Computed values

In6N2As3Sb (P3m1, no. 156), -2% uniaxial strain along [11-20] / DFT-LDA / volume per atom: 23.7 Å3/atom
Ag2InAlSe4 (Ama2) / MACE-MPA-0 (machine-learned potential) / enthalpy of formation: -0.50 eV per atom
tetragonal ZrO2, -1.5% uniaxial strain along [001] / rigid-ion Morse (force field) (remark: doubtful: this method may have relaxed the cell to another structure than the given one; without LO-TO splitting) / ω_max(Γ): 757 1/cm; vs experimental value: unstrained ZrO2 (tetragonal, P42/nmc): highest zone-centre phonon 648 cm⁻¹ (powder, Raman spectroscopy)
tantalum niobium vanadium carbide Ta2NbVC2 (P3m1, no. 156) / DFT (PBE) / lattice constant a: 3.083 angstrom / lattice parameter c: 19.42 angstrom / volumetric mass density: 11.01 g/cm3 / avg. NN distance rNN: 2.150 angstrom